How well do first-principles methods describe C2H6CdCl2N10 (P21/c)?

Volume. In the lab it is 11.79 Å³/atom (296 K, diffraction). Calculations give 11.31 Å³/atom with r2SCAN+rVV10.